First-principles data

HgGe5Si2SbAs (Imm2), gap: HSE06, wavelength: 365, period: 100, width: 30, height: 100 by r2SCAN, with independent particles → refractive index n of the film at 365 nm 3.97, extinction coefficient k of the film at 365 nm 2.31
orthorhombic BaCu4Te2(151) (Cmmm) by GGA-PBEsol → WF 3.7 eV
trigonal Sc4TiTaMo4C10(10-16) (P-3m1), another cut by r²SCAN → WF 4.1 eV
Cr5Ge3 (I4/mcm) by r²SCAN → B_0 82 GPa
cubic Os2HfSi (Fm-3m) by r²SCAN → mass density 16.43 g cm⁻³, decomposition energy (negative if stable) 161 meV atom⁻¹, atomization energy per atom 7.34 eV atom⁻¹
trigonal In8SbP7(21-30) (P3m1) by r2SCAN+rVV10 → γ_surf 0.7 J/m²
monoclinic ThTi3O8 (P2/c) by HSE06, of the electrons alone, at long wavelengths → double refraction 0.145, real part of the refractive index 2.286
monoclinic sodium hexafluoromanganate(III) (P2_1/c) by r2SCAN+U → atomic volume 12 Å^3/atom; vs experiment: volume 12.55 Å³/atom (diffraction)
rhombohedral Re4Al3(3-2-12) (R-3) by r²SCAN → γ_surf 2.0 J/m²
orthorhombic PtHfO4 (Cmmm) by r²SCAN → mass density 10.30 g cm⁻³, decomposition energy (negative if stable) 54 meV atom⁻¹, atomization energy per atom 6.06 eV atom⁻¹
cubic Sc3GaO (Pm-3m) by GGA-PBEsol → enthalpy of formation -1.6 eV atom⁻¹
orthorhombic tin selenide (Pnma), temperature: 300 by r2SCAN+rVV10 → κ_L along the highest-κ direction at room temperature (r2SCAN, BTE) 2.67 W/m·K, r2SCAN-BTE orientationally averaged lattice thermal conductivity at room temperature in the isotopically pure limit 1.87 W/m·K, four-phonon scattering fraction for heat-carrying modes at room temperature from the Boltzmann transport equation with r2SCAN 16.0 %, phonon mean-free-path at a normalised accumulated thermal conductivity of 0.5 at room temperature (Peierls–Boltzmann equation, r²SCAN) 12.0 nm, aa component of the lattice thermal conductivity tensor at room temperature (BTE with r2SCAN force constants) 1.05 W/m·K, κ_lat,b (300 K, BTE, r2SCAN) 2.67 W/m·K; vs experiment: thermal conductivity 0.65 W/(m K) (polycrystal, 300 K, total)
monoclinic strontium orthotellurate (P2_1/c) by HSE → magnetization M 0.0 μB per atom
trigonal Ta4GeSi7 (P3_212) by r²SCAN → enthalpy of formation -0.4 eV atom⁻¹
BiTiF7 (P21) by r²SCAN → hydrostatic piezoelectric coefficient d_h 10.3 pC/N, lowest principal piezoelectric d coefficient (E ∥ polar axis) -2.5 pC/N, largest shear component of the piezoelectric tensor d_ij 15.8 pC/N, maximum thickness-shear mode (TSM) coupling k² 6.4 %
ZnAl2Se3 (P3m1) by r2SCAN with independent particles and HSE06's gap, where absorption reaches 1 per μm (remark: by direct transitions alone, 0.61 eV above the indirect gap) → optical absorption edge taken at α = 1 μm⁻¹ 2.56 eV